* PbFCl (11$\bar{2}$0) (P6$_{3}$/mmc), 8.5 Å film: r²SCAN E$_{vac}$ − E$_{VBM}$ 6.99 eV
* Janus PtSSe (P3m1), sheet, 3 layers: r²SCAN (remark: doubtful) E$_{vac}$ − E$_{VBM}$ 5.83 eV
* Sc3Ga2N5 (C2/m), (100) surface, 18.0 Å film: PW91 E$_{vac}$ − E$_{VBM}$ 4.08 eV
* ZnMgO$_{2}$ (10$\bar{1}$0) (R$\bar{3}$m), 3.5 Å film: HSE06@PBE E$_{vac}$ − E$_{VBM}$ 6.83 eV
* HfO$_{2}$, (100) slab, about 8 Å thick, with Se for the outermost O: HSE06@PBE E$_{vac}$ − E$_{VBM}$ 6.08 eV
* Al$_{3}$PAs$_{2}$ (11$\bar{2}$0) (P3m1), 8.0 Å film: PBE E$_{vac}$ − E$_{VBM}$ 5.48 eV
* InAs (110), 6.6 Å film: RPBE E$_{vac}$ − E$_{VBM}$ 4.82 eV; vs experimental value: ionisation energy 5.31 eV (single crystal, (110) face, 2.5e+15 carriers per cm³, 300 K, photoelectric emission)
* anatase IrO$_{2}$ (110) (I4$_{1}$/amd), 5.5 Å film: r²SCAN E$_{vac}$ − E$_{VBM}$ 5.79 eV
* Ga2O3, (100) film, about 12 Å thick: RPBE E$_{vac}$ − E$_{VBM}$ 6.95 eV
* SnGe$_{2}$SeTe$_{2}$ (11$\bar{2}$0) (P3m1), 8.4 Å film: HSE06@PBE E$_{vac}$ − E$_{VBM}$ 4.74 eV
* Al$_{3}$Ga$_{2}$As$_{5}$ (11$\bar{2}$0) (Cm), 6.0 Å film: SCAN E$_{vac}$ − E$_{VBM}$ 5.47 eV
* ZnMgSe$_{2}$ (11$\bar{2}$0) (P3m1), 10.4 Å film: r2SCAN+D4 E$_{vac}$ − E$_{VBM}$ 6.22 eV
* CdTe (110), 6.8 Å film: r²SCAN E$_{vac}$ − E$_{VBM}$ 5.51 eV; vs experimental value: ionisation energy 5.8 eV ((110) face)
* Al5InP3As3 (Cm), (010) surface, 12.0 Å film: PBEsol E$_{vac}$ − E$_{VBM}$ 5.41 eV
* MgCdTe2 (P3m1), (11-20) surface, 6.9 Å film: PBEsol E$_{vac}$ − E$_{VBM}$ 5.63 eV
* CsCl-type KI (110), 6.1 Å film: PBE+D4 E$_{vac}$ − E$_{VBM}$ 5.12 eV; vs experimental value: KI (Fm-3m): ionisation energy 7 eV (approximate intrinsic photoelectric threshold, photoemission threshold)